Comparing methods with experiment: volume

Ce6Mg23P (Fm-3m): measured: 25.68 Å³/atom (298 K, diffraction) | calculated: r2SCAN meta-GGA 25.62 Å³/atom
K3MoO3(PO4) (C2/m): measured: 15.26 Å³/atom (293 K, diffraction) | calculated: r2SCAN meta-GGA 15.37 Å³/atom
NaEuAsS4 (Ama2): measured: 24.06 Å³/atom (100 K, diffraction) | calculated: DFT (PBE) 24.46 Å³/atom; r2SCAN meta-GGA 24.08 Å³/atom
PtHg2 (P4/mmm): measured: 21.33 Å³/atom (diffraction) | calculated: vdW-DF2 25.44 Å³/atom; HSE06 hybrid DFT 22.32 Å³/atom; DFT (PBE) 23.12 Å³/atom; r²SCANh 22.14 Å³/atom; PBE0 22.31 Å³/atom
Gd2Pd2Pb (P4/mbm): measured: 22.54 Å³/atom (diffraction) | calculated: PET-OMat-S (machine-learned potential) 23.46 Å³/atom; PBE+U 23.53 Å³/atom; DFT (PBEsol) 22.19 Å³/atom; DFT (PBE) 23.42 Å³/atom; r2SCAN meta-GGA 22.88 Å³/atom
Na4Al3Si3O12Cl (P-43n): measured: 15.26 Å³/atom (316 K, diffraction); 15.23 Å³/atom (293 K, diffraction); 15.23 Å³/atom (diffraction) | calculated: r2SCAN meta-GGA 15.16 Å³/atom; r²SCAN+rVV10 14.99 Å³/atom
CdC10N2H8Br2 (Cmmm): measured: 12.62 Å³/atom (293 K, diffraction) | calculated: r²SCAN+rVV10 12.24 Å³/atom
La6FeBr10 (P41): measured: 30.09 Å³/atom (293 K, diffraction) | calculated: r²SCAN+rVV10 30.06 Å³/atom
NdNiB5O10 (P21/c): measured: 9.06 Å³/atom (diffraction) | calculated: r2SCAN meta-GGA 9.11 Å³/atom; r²SCAN+U 9.13 Å³/atom
C40 VSi2 (P6422): measured: 12.82 Å³/atom (diffraction) | calculated: DFT (PBEsol) 12.45 Å³/atom; r2SCAN meta-GGA 12.49 Å³/atom; PBE0 12.34 Å³/atom; r²SCAN+rVV10 12.44 Å³/atom; CHGNet 0.3.0 (machine-learned potential) 12.72 Å³/atom
Fe(C2H2N9)2·4H2O (P21/c): measured: 9.56 Å³/atom (296 K, diffraction) | calculated: r²SCAN+rVV10 8.96 Å³/atom
C6H5BF2O2 (P21/c): measured: 10.20 Å³/atom (100 K, diffraction); 9.84 Å³/atom (100 K, diffraction); 10.56 Å³/atom (293 K, diffraction); 10.03 Å³/atom (100 K, diffraction) | calculated: r²SCAN+rVV10 9.55 Å³/atom